{"compound": "Ti4Cr2Ge5", "space_group": "Ibam", "method": "r2SCAN", "bulk modulus [GPa]": 120}
{"compound": "Sc5Co", "space_group": "Cmcm", "system": "(010) slab", "method": "r2SCAN", "work function [eV]": 3.6}
{"compound": "Sr2MgP2", "space_group": "Cmc21", "method": "AFQMC on cohesion (against r2SCAN+rVV10)", "correction by AFQMC to the cohesive energy [eV per atom]": -0.20}
{"compound": "Fe4AlSn", "space_group": "F-43m", "method": "r2SCAN", "density [g/cm³]": 7.20, "energy above competing phases [meV/atom]": 191, "cohesive energy [eV/atom]": 4.19, "states at Fermi level [per eV per atom]": 0.53}
{"compound": "Cs3OCl", "space_group": "Pnma", "method": "r2SCAN", "volume [Å³/atom]": 35, "measured": "volume 34.30 Å³/atom (diffraction)"}
{"compound": "Zn4BeS5", "space_group": "I-4m2", "method": "G0W0@r2SCAN", "calculated excess of the least direct gap over the band gap by G0W0, before the exciton [eV]": 0.00}
{"compound": "V8O", "space_group": "P42/mnm", "method": "r2SCAN", "energy of formation [eV/atom]": -0.5}
{"compound": "MgCdTi2O6", "space_group": "R3", "method": "r2SCAN", "calculated band gap [eV]": 3.6}
{"compound": "Cd4ZnS5", "space_group": "R3m", "method": "derived from G0W0@HSE06", "widening of HSE06's gap by G0W0 [eV]": 0.49}
{"compound": "BaSrCa2Si2O8", "space_group": "P-3", "system": "(10-11) slab", "method": "r2SCAN", "surface energy [J/m2]": 0.9}
{"compound": "LiMn2P5O16", "space_group": "Pc", "method": "r2SCAN+U", "density [g/cm³]": 2.87, "energy above competing phases [meV/atom]": 7}
{"compound": "TiAl2", "space_group": "I41/amd", "method": "r2SCAN", "density [g/cm³]": 3.59, "energy above competing phases [meV/atom]": -20, "cohesive energy [eV/atom]": 4.43, "states at Fermi level [per eV per atom]": 0.33, "measured": "density 3.512 g/cm³ (X-ray density)"}